Calculated properties

crystal	symmetry	theory	cell volume per atom [Å³/atom]	experimental value
AcInS2	P2_1/m, #11	r2SCAN	26.3	-
GaAl2P2As	P3m1, #156	r2SCAN	21.2	-
CuAgCdGeTe4	I-4, #82	HISS	30.2	-
Rh (rhodium metal)	R-3m, #166	HSE06	13.5	Rh (Fm-3m): volume = 13.75 Å³/atom (diffraction)